With GW (G0W0@r2SCAN), we obtain for monoclinic K2Li2ZrTe4 in C2 a theoretical maximum gap around the Fermi energy of 2.833 eV and a theoretical energy gap between occupied and unoccupied states of 2.833 eV.

With PBE0, we obtain for tetragonal Sr2MnGe2O7 in P-421m a theoretical maximum gap around the Fermi energy of 3.901 eV, a theoretical energy gap between occupied and unoccupied states of 3.901 eV and a largest local spin magnetic moment μ_spin of 4.244 Bohr magnetons. Experimentally, Sr2MnGe2O7 (P-421m) has a band gap of 3.5 eV (powder, diffuse reflectance) and an ordered moment of 3.99 μB (for Mn, 2.5 K, neutron powder diffraction).

Calculations on rubidium replacing barium (site 1 of 2) in orthorhombic Ba2WO5 in Pnma (on 1 of 8 sublattice sites) with r2SCAN+rVV10 yield a theoretical maximum gap around the Fermi energy of 3.171 eV and a theoretical energy gap between occupied and unoccupied states of 0.000 eV. Experimentally, undoped Ba2WO5 (Pnma) has a band gap of 3.9 eV (powder, UV-vis diffuse reflectance).

Calculations on chlorine replacing sulfur (site 1 of 4) in monoclinic CsCrP2S7 in C2 (on 1 of 28 sublattice sites) with DFT-PBEsol yield a theoretical maximum gap around the Fermi energy of 0.707 eV and a theoretical energy gap between occupied and unoccupied states of 0.707 eV.

Calculations on platinum replacing rhodium in a sheet of RhAlCl6 (on 1 of 4 sublattice sites) with DFT-HSE06 yield a theoretical maximum gap around the Fermi energy of 2.111 eV, a theoretical energy gap between occupied and unoccupied states of 2.111 eV, a M_tot per cell of 1 Bohr magnetons and a largest local spin magnetic moment μ_spin of 0.554 Bohr magnetons.

With DFT-PBEsol, we obtain for scandium replacing gadolinium in M'-GdTaO4 (on 1 of 4 sublattice sites) a theoretical maximum gap around the Fermi energy of 3.579 eV and a theoretical energy gap between occupied and unoccupied states of 3.579 eV.

Calculations on zirconium replacing barium in tetragonal BaO2 (on 1 of 16 sublattice sites) with vdW-DF3-opt2 (remark: doubtful: the cells may differ in a second way, such as a distortion that only some of them made, so their differences needn't come from the stated change) yield a theoretical maximum gap around the Fermi energy of 2.446 eV and a theoretical energy gap between occupied and unoccupied states of 2.446 eV.

With mTASK, we obtain for iridium replacing niobium in monoclinic InNbO4 in P2/c (on 1 of 4 sublattice sites) (remark: doubtful) a theoretical maximum gap around the Fermi energy of 1.683 eV.

With PBEsol+U, we obtain for NiTa2O6 in P42/mnm a theoretical maximum gap around the Fermi energy of 2.772 eV and a theoretical energy gap between occupied and unoccupied states of 2.772 eV.

With vdW-DF-cx, we obtain for ZnIn3AsSe4 in P1 a theoretical maximum gap around the Fermi energy of 0.875 eV and a theoretical energy gap between occupied and unoccupied states of 0.875 eV.

Calculations on trigonal ordered SnS1.6Se0.4 in P-3m1 with DFT (LDA) yield a theoretical maximum gap around the Fermi energy of 0.741 eV and a theoretical energy gap between occupied and unoccupied states of 0.741 eV. As measured, SnS1.6Se0.4 (alloy, P-3m1) has a band gap of 1.9 eV (300 K, piezoreflectance).

With DFT-HSE06, we obtain for monoclinic Ga3Al3P5Sb in Cm a theoretical maximum gap around the Fermi energy of 1.353 eV and a theoretical energy gap between occupied and unoccupied states of 1.353 eV.

Calculations on Ba2SrB2O6 in R-3m with PBEsol0 yield a theoretical maximum gap around the Fermi energy of 5.807 eV and a theoretical energy gap between occupied and unoccupied states of 5.807 eV.

With optB86b-vdW, we obtain for rhombohedral Al6N5As in R3 a theoretical maximum gap around the Fermi energy of 2.225 eV and a theoretical energy gap between occupied and unoccupied states of 2.225 eV.

With PBE0, we obtain for Pb2GeBr6 in P-31m a theoretical maximum gap around the Fermi energy of 3.885 eV and a theoretical energy gap between occupied and unoccupied states of 3.885 eV.

With AM05, we obtain for cobalt replacing germanium in alpha-GeTe in R3m (on 1 of 16 sublattice sites) (remark: doubtful: the moment doesn't fit the electron count, so bands are partly filled on this k-mesh) a theoretical maximum gap around the Fermi energy of 0.275 eV and a theoretical energy gap between occupied and unoccupied states of 0.000 eV. When undoped GeTe (R3m) is measured, the optical gap is 0.5 eV.

With rVV10, we obtain for monoclinic SnSb4Se7 in P21/m a theoretical maximum gap around the Fermi energy of 0.367 eV and a theoretical energy gap between occupied and unoccupied states of 0.367 eV.

Calculations on a neutral Lu vacancy in Li3LuBr6 in C2 (50-atom cell) with HISS yield a theoretical maximum gap around the Fermi energy of 3.552 eV, a theoretical energy gap between occupied and unoccupied states of 0.117 eV, a M_tot per cell of 1 Bohr magnetons and a largest local spin magnetic moment μ_spin of 0.201 Bohr magnetons.

Calculations on Al substituting for Sn in SnSe5 in C2/m (1 in 6) with r2SCAN+D3(BJ) yield a theoretical maximum gap around the Fermi energy of 0.608 eV and a theoretical energy gap between occupied and unoccupied states of 0.000 eV.

Calculations on In2Ga3AlAs6 in P-4m2 with DFT-HSE06 yield a theoretical maximum gap around the Fermi energy of 1.034 eV and a theoretical energy gap between occupied and unoccupied states of 1.034 eV.

Calculations on bromine replacing selenium in rhombohedral Ag3NO3Se in R3c (on 1 of 4 sublattice sites) with DFT-HSE06 yield a theoretical maximum gap around the Fermi energy of 1.442 eV, a theoretical energy gap between occupied and unoccupied states of 0.000 eV, a M_tot per cell of 0.998 Bohr magnetons and a largest local spin magnetic moment μ_spin of 0.243 Bohr magnetons.

With r2SCAN+rVV10, we obtain for antimony replacing molybdenum in tetragonal HfMoO4 in I41/amd (on 1 of 4 sublattice sites) a theoretical maximum gap around the Fermi energy of 0.395 eV and a theoretical energy gap between occupied and unoccupied states of 0.256 eV.

Calculations on Br substituting for Cl in CaYO2Cl in C2/m (1 in 6) with GW (G0W0@r2SCAN) yield a theoretical maximum gap around the Fermi energy of 5.734 eV and a theoretical energy gap between occupied and unoccupied states of 5.734 eV.

Calculations on monoclinic ordered InTe0.25Se0.375S0.375 in Pm with DFT (LDA) yield a theoretical maximum gap around the Fermi energy of 0.320 eV and a theoretical energy gap between occupied and unoccupied states of 0.320 eV.